Calculated properties

| crystal | symmetry | system | method | volume [Å³/atom] | observed |
|---|---|---|---|---|---|
| tetragonal Li$_2$SiWO$_6$ | P4/m, #83 | - | r2SCAN | 9.4 | - |
| β-Tl | - | - | PBEsol | 28.6 | volume 29.25 Å³/atom (diffraction) |
| orthorhombic Ni-Cd-Sn compound NiCdSn$_8$ | C222, #21 | - | PET-OMat-S (machine-learned potential) | 26.0 | - |
| Pb2ZrCrO6 | Pmm2 | - | PBE+U | 13.9 | - |
| SnMgSe2 | R-3m | - | PBEsol | 23.6 | - |
| orthorhombic CdPb$_3$SeTe$_3$ | Pmmm, #47 | uniaxial strain ∥ [010]: -3.6% | r2SCAN | 30.8 | - |
| wurtzite CdTe | P6$_3$mc, #186 | - | Stillinger-Weber (force field) | 34.0 | CdTe (F-43m): volume 34.01 Å³/atom (diffraction) |
| Sc3In2N5 | R-3m | - | PBEsol | 11.7 | - |
| orthorhombic Ge$_3$SiO$_8$ | Cmmm, #65 | - | PBE | 9.3 | - |
| CsKH6SnO6 | R3 | +1% biaxial strain in the (0001) plane | PBE | 12.4 | - |
| orthorhombic GaB$_3$N$_2$P$_2$ | Pmm2, #25 | - | rVV10 | 14.0 | - |
| monoclinic HfO$_2$ | P2$_1$/c, #14 | uniaxial strain ∥ [010]: -2% | PBE | 11.8 | unstrained HfO2 (P21/c): volume 11.53 Å³/atom (diffraction) |
| tetragonal strontium titanium chromium oxide (Sr$_2$TiCrO$_6$) | P4/mmm, #123 | (001) in-plane biaxial strain of -2.25% | PET-OMat-S (machine-learned potential) | 11.7 | - |
| tetragonal niobium tantalum nitride (Nb$_4$TaN$_5$) | I4/mmm, #139 | - | PBEsol | 10.5 | - |
| monoclinic yttrium aluminum oxide (YAl$_3$O$_6$) | C2/m, #12 | (001) in-plane biaxial strain of +1.5% | PBE | 11.9 | - |
| monoclinic C$_7$Sn | Cm, #8 | - | PBEsol | 10.3 | - |
| monoclinic Ni-Sn compound Ni$_3$Sn$_4$ | C2/m, #12 | (010) in-plane biaxial strain of +0.8% | PBE | 18.9 | unstrained Ni3Sn4 (C2/m): volume 17.86 Å³/atom (diffraction) |
| trigonal Zn$_2$SeTe | P3m1, #156 | - | PBEsol+U | 24.4 | - |
| orthorhombic hafnium chromium nitride (HfCrN) | Cmmm, #65 | - | PBE | 12.5 | - |
| trigonal Pd-Cu-In compound PdCu$_7$In$_4$ | P$\bar{3}$m1, #164 | - | AM05 | 14.7 | - |
| Re2WTiTe8 | Pm | - | PBE+D3(BJ) | 24.0 | - |
| CdZnTe2 | R3m | - | r2SCAN | 31.8 | - |
| SbIn3O6 | R3 | - | SevenNet-0 (machine-learned potential) | 13.7 | - |
| orthorhombic LuSbO$_4$ | P2$_1$2$_1$2, #18 | - | PBE | 12.9 | - |